WCo (space group Pmma) / PBEsol / DOS near EF (about ±0.2 eV) 0.831 states/eV per atom / Fermi-surface average of vF 4.012 10⁵ m/s / modulus of rigidity (Hill average) 109.3 GPa / aggregate Young's modulus Y (VRH) 293.2 GPa / ν_VRH 0.341 / longitudinal sound velocity vl (polycrystalline) 5.346 km/s
Fe₅Co (space group #10) / PBEsol / cell volume per atom 11.0 Å³/atom
rock-salt TlCl (space group Fm-3m), +2% biaxial strain in the (110) plane / GAM / lowest optical-branch frequency at the BZ center (negative for an imaginary mode) 50.36 cm^-1 / mean clamped-ion dielectric constant 3.715 / mean long-wavelength refractive index 1.927 [expt.: unstrained TlCl (Pm-3m): electronic permittivity = 4.76 (293 K), refractive index = 2.193 (single crystal)]
In₂AlAs₃ (space group #44) / LDA / hole effective mass (harmonic mean over directions) 0.069 mₑ
Co₂PtNi₃ (space group #156), -1.2% biaxial strain in the (0001) plane / TASK / DOS near EF (about ±0.2 eV) 1.032 states/eV per atom / spin polarization near EF -75.31 % / maximum spin magnetic moment on a single atom 2.020 μ_B
Fe2Ru9Cu (space group P4/mmm) / SCAN (remark: doubtful) / DOS near EF (about ±0.4 eV) 1.040 states/eV per atom / spin polarization near EF 3.65 % / maximum spin magnetic moment on a single atom 2.700 μ_B
Y₂TiCoSi₂ (space group #115) / PBEsol+SOC / magnetic moment 0.16 μB per atom
IrAuS₄ (space group #10), +1.5% biaxial strain in the (001) plane / HSE06 / longest Ir bond length in the first coordination shell 2.386 Å / ε⊥ (normal to the (001) plane) -0.470 %